Computed values

MgCu2O4 in P2/m by r2SCAN meta-GGA (remark: the magnetic order is undecided) → maximum magnetic moment on an individual atom 0.99 μB, μ_0M_s 0.00 T, Fermi-level spin polarization magnitude 0.0 %, energy change from FM to the most stable non-FM ordering -1 meV per magnetic atom
Fe2RbCsTe4 in P2/c by r2SCAN+rVV10 → maximum magnetic moment on an individual atom 3.35 μB, μ_0M_s 0.00 T, energy change from FM to the most stable non-FM ordering -383 meV per magnetic atom
Rb2CrO3 in Cmce by r2SCAN+U → maximum magnetic moment on an individual atom 1.41 μB, μ_0M_s 0.00 T, energy change from FM to the most stable non-FM ordering -48 meV per magnetic atom
IrFeSr4O8 in Cmmm by r2SCAN meta-GGA (remark: the magnetic order is undecided) → maximum magnetic moment on an individual atom 3.83 μB, μ_0M_s 0.42 T, Fermi-level spin polarization magnitude 98 %, energy change from FM to the most stable non-FM ordering 2 meV per magnetic atom
Ga3Ni2Co2Mg in P4/mmm by r2SCAN meta-GGA → maximum magnetic moment on an individual atom 0.64 μB, μ_0M_s 0.00 T, Fermi-level spin polarization magnitude 0.0 %, energy change from FM to the most stable non-FM ordering -21 meV per magnetic atom
MnAg2Te3 in Imm2 by r2SCAN meta-GGA → maximum magnetic moment on an individual atom 4.01 μB, μ_0M_s 0.21 T, Fermi-level spin polarization magnitude 50 %, energy change from FM to the most stable non-FM ordering 30 meV per magnetic atom
CrPtLiO4 in Imma by DFT (PBEsol) → maximum magnetic moment on an individual atom 2.27 μB, μ_0M_s 0.00 T, energy change from FM to the most stable non-FM ordering -52 meV per magnetic atom
Mo2KF7 in P2/m by DFT (PBE) → maximum magnetic moment on an individual atom 0.81 μB, μ_0M_s 0.00 T, energy change from FM to the most stable non-FM ordering -102 meV per magnetic atom
HfFe2Br10 in C2/m by r2SCAN+rVV10 → maximum magnetic moment on an individual atom 3.91 μB, μ_0M_s 0.00 T, energy change from FM to the most stable non-FM ordering -9 meV per magnetic atom
mu-phase Co7W6 by DFT (PBE) → maximum magnetic moment on an individual atom 1.08 μB, μ_0M_s 0.13 T, Fermi-level spin polarization magnitude 8 %, energy change from FM to the most stable non-FM ordering 0.0 meV per magnetic atom
Ca2NiO6P in Cmc21 by r2SCAN+U → maximum magnetic moment on an individual atom 1.00 μB, μ_0M_s 0.00 T, energy change from FM to the most stable non-FM ordering -1 meV per magnetic atom
AgBaF4 in I4/mcm by r2SCAN meta-GGA → maximum magnetic moment on an individual atom 0.57 μB, μ_0M_s 0.00 T, energy change from FM to the most stable non-FM ordering -2 meV per magnetic atom
TiScO3 in R3c by r2SCAN meta-GGA → maximum magnetic moment on an individual atom 0.61 μB, μ_0M_s 0.21 T, Fermi-level spin polarization magnitude 100 %, energy change from FM to the most stable non-FM ordering 12 meV per magnetic atom
CsAg2F6 in Aea2 by r2SCAN meta-GGA → maximum magnetic moment on an individual atom 0.37 μB, μ_0M_s 0.00 T, energy change from FM to the most stable non-FM ordering -31 meV per magnetic atom
ScMn2Al3 in Pmmm by r2SCAN meta-GGA → maximum magnetic moment on an individual atom 3.21 μB, μ_0M_s 0.00 T, Fermi-level spin polarization magnitude 0.0 %, energy change from FM to the most stable non-FM ordering -13 meV per magnetic atom
V2Au2F15 in C2/m by r2SCAN+U (remark: the magnetic order is undecided) → maximum magnetic moment on an individual atom 0.55 μB, μ_0M_s 0.04 T, energy change from FM to the most stable non-FM ordering 0.0 meV per magnetic atom
RhMnP in P4/nmm by r2SCAN+rVV10 → maximum magnetic moment on an individual atom 3.51 μB, μ_0M_s 0.93 T, Fermi-level spin polarization magnitude 24 %, energy change from FM to the most stable non-FM ordering 20 meV per magnetic atom; vs lab value: RhMnP (P-62m): saturation moment per atom 1 μB (4.2 K, magnetization)
Sr2RhO4 in I4/mmm by r2SCAN meta-GGA (remark: the magnetic order is undecided) → maximum magnetic moment on an individual atom 0.60 μB, μ_0M_s 0.14 T, Fermi-level spin polarization magnitude 91 %, energy change from FM to the most stable non-FM ordering 0.0 meV per magnetic atom
MgFeS2O8 in C2/m by r2SCAN+U → maximum magnetic moment on an individual atom 3.46 μB, μ_0M_s 0.34 T, energy change from FM to the most stable non-FM ordering 0.0 meV per magnetic atom
Fe5B2 in C2/c by DFT (PBE) → maximum magnetic moment on an individual atom 2.19 μB, μ_0M_s 1.69 T, Fermi-level spin polarization magnitude 30 %, energy change from FM to the most stable non-FM ordering 102 meV per magnetic atom
LiEuAs in Pnma by DFT (PBE) → maximum magnetic moment on an individual atom 6.80 μB, μ_0M_s 1.24 T, Fermi-level spin polarization magnitude 100 %, energy change from FM to the most stable non-FM ordering 24 meV per magnetic atom
FeV in Pm-3m by r2SCAN meta-GGA → maximum magnetic moment on an individual atom 2.46 μB, μ_0M_s 0.37 T, Fermi-level spin polarization magnitude 31 %; vs lab value: ordered moment 1.14 μB (CsCl type, ordered, for Fe, approximate, derived from sublattice moments of 80% ordered sample), saturation moment per atom 0.49 μB (CuZn type, 0 K, ordered state)
Ni2FeSe4 in Fd-3m by r2SCAN meta-GGA → maximum magnetic moment on an individual atom 3.22 μB, μ_0M_s 0.15 T, Fermi-level spin polarization magnitude 53 %, energy change from FM to the most stable non-FM ordering 129 meV per magnetic atom
RuCoLu2O6 in P21/m by r2SCAN+U → maximum magnetic moment on an individual atom 2.51 μB, μ_0M_s 0.00 T, energy change from FM to the most stable non-FM ordering -35 meV per magnetic atom